DFT results

r²SCAN run on hexagonal CsHoO2 (space group P63/mmc, No. 194) finished: shear modulus = 46 GPa, Young's modulus = 118 GPa
an optimally tuned hybrid with spin-orbit coupling run on monoclinic Al2GaN3 (space group Cm, No. 8) finished: theoretical band gap Eg = 5.32 eV [lab value: Al2GaN3 (alloy, P63mc): band gap = 4.87 eV (film, optical transmittance and reflectance)]